Calculated properties

We ran PBEsol on InAlO3 in R-3 and found that its atomic volume is 10.6 A^3/atom.

When ReMo3S4Se4 in P3m1 ((0001)-plane biaxial strain: -1.5%) is calculated with r2SCAN+rVV10, the DOS near E_F (about ±0.4 eV) is 0.191 states/eV per atom, the spin polarization P close to the Fermi level is 47.70 % and the maximum local spin moment is 0.751 Bohr magnetons.

When BaNiSnTe4 in I-4 is calculated with PBE, the DOS near E_F (about ±0.2 eV) is 0.421 states/eV per atom.

We ran PW91 on a freestanding sheet of ordered InTe0.5Se0.5 (biaxial in-plane strain ε = +2%) (remark: doubtful) and found that its electron affinity is 4.52 eV.

When ordered Hf0.25Zr0.75S2 in P-42m (1.5 GPa) is calculated with SevenNet-l3i5+D3(BJ) (machine-learned potential), the atomic volume is 20.1 A^3/atom.

When titanium dioxide (anatase) (-2.25% strain along [001], no Poisson relaxation) is calculated with PET-OMat-S (machine-learned potential), the lowest q = 0 optical phonon frequency ν_opt (minus sign if imaginary) is 111.9 cm-1.

We ran PBE+U on Cu2MnLiF7 in P-1 and found that its atomic volume is 12.8 A^3/atom.

In the lab, unstrained HfS2 (P-3m1) shows a band gap of 2.0 eV (indirect). We ran PW91+SOC on 1T-HfS2 in P-3m1 (+1.5% shear strain between [1-100] and [0001]) and found that its calculated band gap E_g is 0.79 eV.

When In2GeSiO7 in Cm ((001)-plane biaxial strain: +1.5%) is calculated with HSE06@PBE, the calculated band gap E_g is 4.13 eV.

We ran HSE06@PBE on ZnSn7O8 in Pmm2 ((001)-plane biaxial strain: -1%) and found that its calculated band gap E_g is 1.08 eV.

When Ni6Fe5Mn in P4/mmm (-3% biaxial (001) strain at constant perpendicular cell length) is calculated with PBEsol, the average nearest-neighbour interatomic distance is 2.385 Å, the shortest bond length from Mn to its first coordination sphere is 2.385 Å and the maximum first-shell Mn–neighbour separation r_max is 2.428 Å.

When HgSnSTe in R3m is calculated with PBEsol, the atomic volume is 33.3 A^3/atom.

When Ti3Hf4N7 in R-3m (+3% strain applied along the [0001] axis) is calculated with MACE-MPA-0 (machine-learned potential), the atomic volume is 10.9 A^3/atom.

Experimentally, HgSe (F-43m) has a density of 8.25 g/cm³ (300 K). We ran PBEsol on zinc-blende HgSe in F-43m (remark: doubtful) and found that its ρ_calc is 7.995 g cm⁻³.

Experiment gives Si3N4 (P63/m) a volume of 10.42 Å³/atom (diffraction). We ran PBE on β-silicon nitride in P6_3/m and found that its atomic volume is 10.6 A^3/atom.

We ran PBEsol on ordered Sc0.5Ga0.5N in R-3m and found that its cell parameter a is 3.105 Å, its length of lattice vector c is 14.75 Å, its ρ_calc is 5.770 g cm⁻³ and its average nearest-neighbour interatomic distance is 2.162 Å.